According to PBEsol, Li2Ba2AsBi (Ama2) has a volume per atom of 29 Å³ per atom.

Measurements on YTaO4 (C2/c) find a formation enthalpy of -3.571 eV/atom (powder, 298 K, oxide melt solution calorimetry). According to LDA, M-YTaO4 (remark: doubtful: it includes the strain energy of another functional's geometry) has a ΔH_f of -3.7 eV atom⁻¹.